As measured, unstrained ThGeO4 (I41/amd) has a volume of 14.24 Å³/atom (diffraction). We ran r2SCAN on tetragonal ThGeO4 (#88) (+1.5% biaxial strain in the (001) plane) and found that its volume is 13.0 Å³ per atom.

Experimentally, VO2 (P42/mnm) has a volume of 9.77 Å³/atom (diffraction). When rutile VO2 is calculated with PET-OMat-S (machine-learned potential) (remark: doubtful: it relaxed to a cell whose proportions differ from the given one's by over 8%), the volume is 10.3 Å³ per atom.

When rhombohedral SnBi2CaO6 (#148) is calculated with MACE-MPA-0+D3(BJ) (machine-learned potential), the volume is 15.1 Å³ per atom.

When cubic ordered Sc0.75In0.25N (#221) is calculated with PET-OMAD-S (machine-learned potential), the volume is 11.5 Å³ per atom.

We ran GFN1-xTB (tight binding) on InAl2PAs2 (Imm2) (+1.2% biaxial strain in the (010) plane) and found that its volume is 23.2 Å³ per atom.

We ran rigid-ion Morse (force field) on rhombohedral Ti2CoMgO6 (#146) (+1.2% uniaxial strain along [1-100]) and found that its volume is 10.6 Å³ per atom.

In the lab, unstrained PbFCl (P4/nmm) shows a volume of 20.31 Å³/atom (diffraction). We ran SevenNet-l3i5 (machine-learned potential) on matlockite (PbFCl) (-1.5% biaxial strain in the (001) plane) and found that its volume is 21.0 Å³ per atom.

When monoclinic Mo2WN3 (#12) (-2.4% uniaxial strain along [001]) is calculated with PBEsol, the volume is 9.7 Å³ per atom.